{"compound": "SiAs", "space_group": "P-3m1", "method": "HSE06", "theoretical direct band gap [eV]": 2.10, "observed": "SiAs (C2/m): band gap = 1.45 eV (powder, diffuse reflectance)"}
{"compound": "CaBePN3", "space_group": "Pna21", "method": "r2SCAN", "theoretical direct band gap [eV]": 3.60}
{"compound": "RbAlAsH", "space_group": "P3m1", "method": "HSE06", "theoretical direct band gap [eV]": 2.87}
{"compound": "chalcopyrite-type BeSiP2", "method": "r2SCANh", "theoretical direct band gap [eV]": 1.93, "volumetric mass density [g/cm3]": 2.47}
{"compound": "LiFe2F6", "space_group": "P321", "method": "HSE06", "theoretical direct band gap [eV]": 1.70, "volumetric mass density [g/cm3]": 3.69}
{"compound": "ordered Na0.75Li0.25O", "space_group": "P-6m2", "method": "HSE06", "theoretical direct band gap [eV]": 3.79}
{"compound": "BaPtO2", "space_group": "Cmcm", "method": "HSE06", "theoretical direct band gap [eV]": 3.51, "volumetric mass density [g/cm3]": 7.85, "energy relative to the most stable decomposition products [meV atom⁻¹]": -10}
{"compound": "Be2PN3", "space_group": "Cmc21", "method": "HSE06", "theoretical direct band gap [eV]": 5.19, "volumetric mass density [g/cm3]": 3.26}
{"compound": "cubic Rb3Sb", "method": "HSE06", "theoretical direct band gap [eV]": 1.25, "observed": "band gap = 1.0 eV (cubic, Li3Bi type, p-type)"}
{"compound": "LiCuTiBr6", "space_group": "P1", "method": "HSEsol", "theoretical direct band gap [eV]": 2.02, "volumetric mass density [g/cm3]": 4.40}
{"compound": "LiIO4", "space_group": "P21/c", "method": "HSE06", "theoretical direct band gap [eV]": 2.59}
{"compound": "BaLaScO4", "space_group": "P21", "method": "HSE06", "theoretical direct band gap [eV]": 5.32}
{"compound": "CsRbGeF6", "space_group": "P3m1", "method": "HSE06", "theoretical direct band gap [eV]": 8.45, "volumetric mass density [g/cm3]": 4.05}
{"compound": "MnO", "space_group": "Pmmn", "method": "r2SCAN+U", "theoretical direct band gap [eV]": 1.24}
{"compound": "Ba4SbI5", "space_group": "Immm", "method": "HSE06", "theoretical direct band gap [eV]": 1.96}
{"compound": "KTe", "space_group": "P-62m", "method": "r2SCAN+rVV10", "theoretical direct band gap [eV]": 1.19}